Computed values

In experiments on unstrained N4Si3 (P31c), the volume is 10.49 Å³/atom (diffraction). PET-OMAD-S (machine-learned potential) gives alpha-N₄Si₃ (-1.5% biaxial strain parallel to (0001)) a cell volume per atom of 10.3 Å^3/atom.

PBE+D4 gives InGaAl2N4 (Pm) a cell volume per atom of 11.9 Å^3/atom.